{"formula": "MgScGaSnN4", "sg": "Pm", "case": "+3.6% biaxial strain in the (100) plane", "xc": "r2SCAN", "average electronic part of the relative permittivity": 6.025}
{"formula": "B1 BaSe", "xc": "PBEsol", "average electronic part of the relative permittivity": 5.578, "measured": "electronic permittivity = 4.97 (rock-salt)"}
{"formula": "HAlO2", "sg": "Pmn21", "case": "at 10 GPa", "xc": "PBE+D3(BJ)", "average electronic part of the relative permittivity": 3.197, "long-wavelength refractive index n_∞ averaged over polarisation directions": 1.788, "measured": "HAlO2 (phase not stated) at ambient pressure: refractive index = 1.65 (at 589 nm, mean index; made by steam hydration of Al2O3; neither diaspore nor boehmite)"}
{"formula": "orthorhombic BaTiO₃", "xc": "LDA", "average electronic part of the relative permittivity": 6.021, "long-wavelength refractive index n_∞ averaged over polarisation directions": 2.454, "measured": "refractive index = 2.395 (orthorhombic, at 589 nm, least principal value); BaTiO3 (P4mm): electronic permittivity = 5.76 (approximate, square of visible refractive index 2.4)"}
{"formula": "YSc₂InN₄", "sg": "I-4m2, #119", "case": "-1% biaxial strain in the (001) plane", "xc": "PBE", "remark": "doubtful", "average electronic part of the relative permittivity": 10.56, "long-wavelength refractive index n_∞ averaged over polarisation directions": 3.249}
{"formula": "chalcopyrite MgSiP2", "sg": "I-42d", "case": "+0.8% uniaxial strain along [001]", "xc": "PBEsol", "remark": "doubtful", "average electronic part of the relative permittivity": 8.843, "long-wavelength refractive index n_∞ averaged over polarisation directions": 2.974, "measured": "unstrained MgSiP2 (I-42d): electronic permittivity = 7.622 (single crystal, along c, ellipsometry)"}
{"formula": "TiSiO₄", "sg": "Cmmm, #65", "case": "on the lattice of SiGeO4", "xc": "PBE", "remark": "doubtful", "average electronic part of the relative permittivity": 5.618, "long-wavelength refractive index n_∞ averaged over polarisation directions": 2.370}
{"formula": "In2AlGaP3As", "sg": "Pmm2", "case": "at 1 GPa", "xc": "PBE", "remark": "doubtful", "average electronic part of the relative permittivity": 10.79, "long-wavelength refractive index n_∞ averaged over polarisation directions": 3.285}
{"formula": "AgI", "sg": "F-43m", "case": "+3% biaxial strain in the (001) plane, other dimensions held", "xc": "PBE+D4", "average electronic part of the relative permittivity": 4.907, "long-wavelength refractive index n_∞ averaged over polarisation directions": 2.215, "measured": "unstrained AgI (sphalerite, F-43m): refractive index = 2.22 (at 589 nm); unstrained AgI (zincblende, F-43m): electronic permittivity = 4.9"}
{"formula": "CsCl-type CsI", "xc": "PBE", "average electronic part of the relative permittivity": 3.195, "measured": "electronic permittivity = 3.02 (290 K)"}
{"formula": "Ag₃VO₄", "sg": "C2/c, #15", "case": "-2.25% biaxial strain in the (001) plane", "xc": "PBEsol", "remark": "doubtful", "average electronic part of the relative permittivity": 7.273, "long-wavelength refractive index n_∞ averaged over polarisation directions": 2.697}
{"formula": "VCoSi", "sg": "F-43m, #216", "xc": "PBEsol", "remark": "doubtful", "average electronic part of the relative permittivity": 27.98, "long-wavelength refractive index n_∞ averaged over polarisation directions": 5.289}
{"formula": "LiI", "sg": "Fm-3m", "xc": "PBEsol", "average electronic part of the relative permittivity": 4.349, "long-wavelength refractive index n_∞ averaged over polarisation directions": 2.085, "refractive index difference n_e − n_o": 0.000, "measured": "electronic permittivity = 3.8 (tabulated), refractive index = 1.955 (NaCl type, at 589 nm, 291 K)"}
{"formula": "TiSiC₂", "sg": "P3m1, #156", "xc": "PBEsol", "remark": "doubtful", "average electronic part of the relative permittivity": 14.01}
{"formula": "zinc-blende GaP", "case": "on the lattice of AlP", "xc": "PBEsol", "average electronic part of the relative permittivity": 10.77, "long-wavelength refractive index n_∞ averaged over polarisation directions": 3.282, "refractive index difference n_e − n_o": 0.000, "measured": "unstrained GaP (F-43m): electronic permittivity = 9.11, refractive index = 3.31 (typical value)"}
{"formula": "cubic CdS", "sg": "F-43m, #216", "case": "-1.5% biaxial strain in the (001) plane, other dimensions held", "xc": "PBE", "remark": "doubtful", "average electronic part of the relative permittivity": 6.186, "long-wavelength refractive index n_∞ averaged over polarisation directions": 2.487, "measured": "unstrained CdS (hawleyite, F-43m): refractive index = 2.5 (at 589 nm); unstrained CdS (zincblende, F-43m): electronic permittivity = 5.27"}